Calculations on ordered BaSe₀.₇₅S₀.₂₅ (R3̄m) with r2SCAN+rVV10 yield a vibrational free energy (50 K) of 19 meV/atom, a vibrational free energy (100 K) of 12 meV/atom, a vibrational free energy (200 K) of -16 meV/atom, a vibrational free energy (298 K) of -56 meV/atom, a vibrational free energy (600 K) of -222 meV/atom and a vibrational free energy (1000 K) of -502 meV/atom.
With DFT (r2SCAN), we obtain for La₂Al₂GeS₈ (Cmc2₁) a vibrational free energy (50 K) of 43 meV/atom, a vibrational free energy (100 K) of 40 meV/atom, a vibrational free energy (200 K) of 24 meV/atom, a vibrational free energy (298 K) of -1 meV/atom, a vibrational free energy (600 K) of -118 meV/atom and a vibrational free energy (1000 K) of -331 meV/atom.
With DFT (r2SCAN), we obtain for Mn₂GeSe₄ (Pnma) (300 K) a lattice thermal conductivity (a) of 1.1 W/(m K), a lattice thermal conductivity (b) of 1.6 W/(m K) and a lattice thermal conductivity (c) of 2.1 W/(m K).
With DFT (r2SCAN), we obtain for hexagonal TaSi₂ an electron phonon coupling lambda of 0.38, a three lowest branches share of lambda of 31 %, a superconducting temperature of 0.27 K, a superconducting temperature anisotropic of 0.29 K, a superconducting temperature by McMillan's formula of 0.32 K and a superconducting temperature by Allen and Dynes formula of 0.32 K. When it is measured, the superconducting temperature is 0.35 K (on a single crystal).
With DFT (r2SCAN), we obtain for BaAlGeH (P3m1) a rms displacement along one axis at 0 K (Ba) of 0.039 Å, a rms displacement along one axis at 0 K (Al) of 0.053 Å, a rms displacement along one axis at 0 K (Ge) of 0.044 Å and a rms displacement along one axis at 0 K (H) of 0.134 Å.
Calculations on Ba₂CaGa₂As₄ (C2/m) with HSE06 + SOC yield a undoped carriers of each sign (300 K) of 1.1e+15 per cm³, a undoped carriers of each sign (600 K) of 5.5e+17 per cm³ and a undoped carriers of each sign (900 K) of 5.9e+18 per cm³.
Calculations on CaYCuSe₃ (Cmcm) with r2SCAN + SOC yield a undoped carriers of each sign (600 K) of 3.5e+14 per cm³ and a undoped carriers of each sign (900 K) of 4.4e+16 per cm³.
Calculations on BaSr₂Sb₂ (P3̄m1) with r2SCAN+rVV10 yield an isochoric specific heat at 298 K of 0.220 J/(g K).
With r2SCAN+U, we obtain for AgCrF₆ (P1̄) a net moment of 0.12 μB per atom.
With HSE06 + SOC, we obtain for Ag2SiTe3 (Cmc21) a undoped Seebeck coefficient (a, 600 K) of -476 μV/K, a undoped Seebeck coefficient (a, 900 K) of -220 μV/K, a undoped Seebeck coefficient (b, 600 K) of -17 μV/K, a undoped Seebeck coefficient (b, 900 K) of 111 μV/K, a undoped Seebeck coefficient (c, 600 K) of 83 μV/K and a undoped Seebeck coefficient (c, 900 K) of 86 μV/K.
With r2SCAN+U, we obtain for CaZnCoF6 (P-31c) a computed band gap of 4.05 eV.
Calculations on AgAlSe₂ (P4̄m2) with r2SCAN+rVV10 and r2SCAN yield a mean longitudinal polar phonon of 35 meV.